DFT results

Cl6NS2Sb (Immm, orthorhombic) was studied in r2SCAN+rVV10, at 0 K, by one route, where its spontaneous polarization Ps equals 0.0 μC/cm².
Within r2SCAN+rVV10, F2NaNbO2 (Pc, monoclinic) (spin polarization neglected) is found to have an average volume per atom of 13.0 Å³/atom.
Within HSE06 hybrid DFT, antimony sulfobromide (Pmmn, orthorhombic) is found to have a theoretical minimum direct band gap of 1.15 eV. Measurements on SbSBr (SbSI type, Pnma) find a band gap of 2.22 eV.
I4K2OSr2 (Ibam, orthorhombic) (temperature: 300) was studied in r2SCAN+rVV10, where its maximum directional lattice thermal conductivity at 300 K from the Boltzmann transport equation with r2SCAN equals 1.14 W m-1 K-1, its Tr(κL)/3 of the isotopically pure material at 300 K (BTE, r2SCAN functional) equals 0.67 W m-1 K-1, its τ_4ph⁻¹/τ_tot⁻¹ for heat-carrying modes (r2SCAN-BTE, T = 300 K) equals 17 % and its thermal-conductivity-weighted median phonon mean free path at 300 K from r2SCAN BTE calculations equals 5.6 nm.
Within r2SCAN+rVV10, molybdic oxide (P21, monoclinic) (remark: without LO-TO splitting) is found to have a highest-frequency Γ mode without LO–TO splitting of 1001 cm-1. As measured, MoO3 (α, orthorhombic, Pnma) has a highest zone-centre phonon of 995 cm⁻¹ (powder, Raman-active modes only, Raman scattering).
Within HSE06 hybrid DFT, ilmenite-type cadmium metagermanate is found to have an average volume per atom of 11.3 Å³/atom. Experimentally, CdGeO3 (C2/c) has a volume of 12.98 Å³/atom (diffraction).
Within r2SCAN meta-GGA, LiRhS2 (P-3m1, trigonal) is found to have an energy relative to competing phases of -13 meV/atom.
Ba5BiGa5 (P-6m2, hexagonal) was studied in PBEsol with the coupling to phonons, where its electronic specific heat coefficient γ equals 8.93 mJ/(mol K²).
YScAl (Pnma) was studied in r2SCAN meta-GGA (remark: the magnetic order is undecided), where its maximum local magnetic moment equals 0.15 μB, its volume magnetization μ0M equals 0.00 T, its absolute DOS spin polarization at EF equals 0.0 % and its energetic preference for ferromagnetism over the lowest-lying alternative ordering equals -2 meV per magnetic atom.
Within r2SCAN meta-GGA, GeI4Li2 (Fmm2, orthorhombic) is found to have a formation energy of -0.89 eV atom⁻¹.
BaClN3 (P21/m, monoclinic) (gap: HSE06, wavelength: 589, thickness: 500) was studied in r2SCAN with independent particles and HSE06's gap, where its independent-particle electronic dielectric constant equals 3.42.
layered LiFeO2 (R-3m) was studied in r2SCAN meta-GGA, where its magnetic moment equals 0.00 Bohr magnetons per atom.
Within G₀W₀@r2SCAN, V2O5 (Cc) is found to have a theoretical smallest direct gap from G0W0 with spin-orbit coupling of 3.25 eV and a theoretical minimum direct gap minus fundamental gap from G0W0 with spin-orbit coupling of 0.21 eV.
Within DFT (PBEsol), CaCu3Zn2 (P6/mmm) is found to have a formation energy of -0.19 eV atom⁻¹.
SrNi2Ge2 (I4/mmm) was studied in DFT (PBEsol), where its ρ equals 6.73 g/cc and its D(EF) equals 0.65 per eV per atom.
Ba3Ho4O9 (R32) was studied in r2SCAN meta-GGA (remark: 4f moments left out), where its magnetic moment equals 0.00 Bohr magnetons per atom.